{"compound": "CaLaAgSe3", "space_group": "Cmcm, No. 63", "method": "r2SCAN+rVV10 shifted to the HSE06 gap", "n(0)": 2.62, "high-frequency relative permittivity": 6.85, "589 nm refractive index": 2.86, "long-wavelength refractive-index anisotropy": 0.048, "birefringence at a wavelength of 589 nm": 0.072, "direct absorption edge (α = 1 μm⁻¹) [eV]": 2.59}
{"compound": "C10H12AgN3O6", "space_group": "P-1, No. 2", "method": "r2SCAN+rVV10 shifted to the HSE06 gap", "n(0)": 1.77, "high-frequency relative permittivity": 3.12, "589 nm refractive index": 1.81, "long-wavelength refractive-index anisotropy": 0.305, "birefringence at a wavelength of 589 nm": 0.335, "Abbe number": 23}
{"compound": "KTlZnCl6", "space_group": "P312, No. 149", "method": "r2SCAN+rVV10 shifted to the HSE06 gap", "n(0)": 1.81, "high-frequency relative permittivity": 3.26, "589 nm refractive index": 1.86, "long-wavelength refractive-index anisotropy": 0.042, "birefringence at a wavelength of 589 nm": 0.052, "Abbe number": 22}
{"compound": "chromyl fluoride", "space_group": "P21/c, No. 14", "method": "r2SCAN+rVV10 shifted to the HSE06 gap", "n(0)": 2.00, "high-frequency relative permittivity": 4.01, "589 nm refractive index": 2.08, "long-wavelength refractive-index anisotropy": 0.271, "birefringence at a wavelength of 589 nm": 0.308, "Abbe number": 19}
{"compound": "NaLiCdBr4", "space_group": "Imma, No. 74", "method": "r2SCAN+rVV10 shifted to the HSE06 gap", "n(0)": 1.82, "high-frequency relative permittivity": 3.31, "589 nm refractive index": 1.86, "long-wavelength refractive-index anisotropy": 0.024, "birefringence at a wavelength of 589 nm": 0.027, "Abbe number": 29}
{"compound": "BaGeTeO6", "space_group": "P-6c2, No. 188", "method": "r2SCAN shifted to the HSE06 gap", "n(0)": 1.79, "high-frequency relative permittivity": 3.21, "589 nm refractive index": 1.81, "long-wavelength refractive-index anisotropy": 0.022, "birefringence at a wavelength of 589 nm": 0.024, "Abbe number": 49}
{"compound": "KAg2ZrF8", "space_group": "P-1, No. 2", "method": "r2SCAN shifted to the HSE06 gap", "n(0)": 1.90, "high-frequency relative permittivity": 3.63, "589 nm refractive index": 1.39, "long-wavelength refractive-index anisotropy": 0.885, "birefringence at a wavelength of 589 nm": 0.720, "direct absorption edge (α = 1 μm⁻¹) [eV]": 1.23}
{"compound": "Sr2EuSbO6", "space_group": "R-3, No. 148", "method": "r2SCAN shifted to the HSE06 gap", "n(0)": 1.82, "high-frequency relative permittivity": 3.30, "589 nm refractive index": 1.84, "long-wavelength refractive-index anisotropy": 0.012, "birefringence at a wavelength of 589 nm": 0.009, "Abbe number": 46}
{"compound": "Rb2NbI6", "space_group": "C2/m, No. 12", "method": "r2SCAN+rVV10 shifted to the HSE06 gap", "n(0)": 2.24, "high-frequency relative permittivity": 5.02, "589 nm refractive index": 2.68, "long-wavelength refractive-index anisotropy": 0.168, "birefringence at a wavelength of 589 nm": 0.445, "direct absorption edge (α = 1 μm⁻¹) [eV]": 2.28}
{"compound": "Cs2Ti(IO3)6", "space_group": "R-3, No. 148", "method": "r2SCAN shifted to the HSE06 gap", "n(0)": 1.99, "high-frequency relative permittivity": 3.95, "589 nm refractive index": 2.05, "long-wavelength refractive-index anisotropy": 0.062, "birefringence at a wavelength of 589 nm": 0.059, "Abbe number": 22}
{"compound": "Ca4As2Te", "space_group": "Fd-3m", "method": "r2SCAN+rVV10 shifted to the HSE06 gap", "n(0)": 2.33, "high-frequency relative permittivity": 5.44, "589 nm refractive index": 2.58, "direct absorption edge (α = 1 μm⁻¹) [eV]": 2.81, "calculated energy difference ΔE (absorption onset minus band gap) [eV]": 0.74, "direct absorption edge (α = 10 μm⁻¹) [eV]": 3.05}
{"compound": "MgSb2H2F14", "space_group": "Pnma", "method": "r2SCAN shifted to the HSE06 gap", "n(0)": 1.38, "high-frequency relative permittivity": 1.89, "589 nm refractive index": 1.38, "long-wavelength refractive-index anisotropy": 0.003, "birefringence at a wavelength of 589 nm": 0.003, "Abbe number": 89}
{"compound": "CaMnGe2O7", "space_group": "C2, No. 5", "method": "r2SCAN+U shifted to the HSE06 gap", "n(0)": 2.03, "high-frequency relative permittivity": 4.11, "589 nm refractive index": 2.12, "long-wavelength refractive-index anisotropy": 0.066, "birefringence at a wavelength of 589 nm": 0.093, "Abbe number": 13}
{"compound": "perovskite rubidium cobalt fluoride", "method": "r2SCAN+U shifted to the HSE06 gap", "n(0)": 1.54, "high-frequency relative permittivity": 2.37, "589 nm refractive index": 1.55, "Abbe number": 76, "direct absorption edge (α = 1 μm⁻¹) [eV]": 6.24, "calculated energy difference ΔE (absorption onset minus band gap) [eV]": 1.13, "observed": "refractive index = 1.511 (at 589 nm), electronic permittivity = 2.18 (infrared reflectivity fit)"}
{"compound": "C6H14CuN4O12", "space_group": "P-1", "method": "r2SCAN+rVV10 shifted to the HSE06 gap", "n(0)": 1.59, "high-frequency relative permittivity": 2.53, "589 nm refractive index": 1.61, "long-wavelength refractive-index anisotropy": 0.297, "birefringence at a wavelength of 589 nm": 0.312, "Abbe number": 57}
{"compound": "KSmTe2", "space_group": "R-3m, No. 166", "method": "r2SCAN+rVV10 shifted to the HSE06 gap", "n(0)": 2.50, "high-frequency relative permittivity": 6.25, "589 nm refractive index": 2.81, "long-wavelength refractive-index anisotropy": 0.179, "birefringence at a wavelength of 589 nm": 0.326, "direct absorption edge (α = 1 μm⁻¹) [eV]": 2.77}